First-principles data

## Li$_2$SnGeS$_4$ in Cm, No. 8, (100) biaxial strain, ε = -1%
hybrid DFT (HSE06) results
V/N: 21.3 Å^3/atom

## CaFe$_2$Si$_2$ in I4/mmm, No. 139, -3% axial strain in the [001] direction
DFT (PBEsol) results
V/N: 14.8 Å^3/atom

## C$_6$H$_6$Se$_6$ in P2$_1$/c, No. 14
rVV10 results
heat of formation: 0.19 eV atom⁻¹

## KAg2BiCl6 in R-3
DFT (PBEsol) results
effective mass of electrons: 0.85 m0

## CaTiIrAl in P4/nmm, No. 129, (110) biaxial strain, ε = -1%
DFT (PBEsol) results
V/N: 16.8 Å^3/atom

## YTaPb in P4/nmm, No. 129
HISS results
lowest zone-center optical phonon frequency (negative if imaginary): 64.60 cm^-1

## GdPdGa in P$\bar{6}$2m, No. 189
DFT (PBEsol) results
V/N: 19.4 Å^3/atom

## Nb$_3$Au$_2$ in I4/mmm, No. 139
hybrid DFT (HSE06) results
mean density of states in a window of roughly ±0.2 eV centred on E$_F$: 0.490 states/eV per atom

## CoAgBi$_6$ in R$\bar{3}$, No. 148
DFT (PBEsol) results
lowest zone-center optical phonon frequency (negative if imaginary): 29.64 cm^-1

## Si$_5$Se$_6$ in C2/m, No. 12
DFT (PBEsol) results
heat of formation: -0.11 eV atom⁻¹

## CdSr$_2$O$_3$ in C2/m, No. 12
DFT (PBEsol) results
transverse elastic wave velocity in the polycrystal: 2.733 km s⁻¹
θ$_D$^el: 366.3 K

## AgCd in Pm$\bar{3}$m, No. 221, (001) biaxial strain, ε = +2.25%
PET-OMat-S (machine-learned potential) results
V/N: 19.6 Å^3/atom
expt.: unstrained AgCd (Pm-3m): volume = 18.46 Å³/atom (diffraction)

## MnCu$_4$Zn$_5$ in P4/mmm, No. 123
PET-OMat-S (machine-learned potential) results
remark: without LO-TO splitting
top zone-centre optical mode: 236 cm^-1

## Tl$_2$AuI$_3$Br$_2$ in P$\bar{1}$, No. 2
DFT (r2SCAN) results
heat of formation: -0.63 eV atom⁻¹

## Al$_5$N$_2$PAs$_2$ in R3m, No. 160
DFT (r2SCAN) results
heat of formation: -0.65 eV atom⁻¹

## Mg$_5$Ag$_6$Al in Immm, No. 71
DFT (r2SCAN) results
V/N: 17.6 Å^3/atom

## SeOCl$_2$ in P2$_1$/m, No. 11, external pressure of 1 GPa
r2SCAN+D3(BJ) results
lattice constant a: 4.088 Å
b: 10.31 Å
lattice parameter c: 4.313 Å
volumetric mass density: 3.037 g/cm^3
⟨d$_{NN}$⟩: 1.927 Å
shortest Se–X distance (X in the first shell): 1.610 Å

## C$_3$H$_6$N$_{10}$O$_3$ in P1, No. 1, external pressure of 2 GPa
r2SCAN+D3(BJ) results
theoretical minimum vertical band gap: 1.628 eV

## CoNi$_3$S$_4$ in P$\bar{4}$3m, No. 215
SOGGA results
V/N: 15.5 Å^3/atom

## PbZn$_7$O$_8$ in P3m1, No. 156
DFT (r2SCAN) results
theoretical energy gap: 1.62 eV

## Cs$_2$PtSb$_2$ in Cmcm, No. 63
LC-ωPBE results
theoretical minimum vertical band gap: 5.487 eV

## C$_6$H$_{12}$Cl$_2$HgN$_4$O$_3$ in P$\bar{1}$, No. 2
r2SCAN+rVV10 results
heat of formation: -0.48 eV atom⁻¹

## Lu6TeO12 in R-3, on the lattice of Sc6TeO12
DFT (r2SCAN) results
effective mass of electrons: 0.77 m0

## C$_6$H$_{15}$Cl$_3$CuN$_2$O in Pna2$_1$, No. 33, external pressure of 1 GPa
r2SCAN+D3(BJ) results
remark: without LO-TO splitting
top zone-centre optical mode: 3401 cm^-1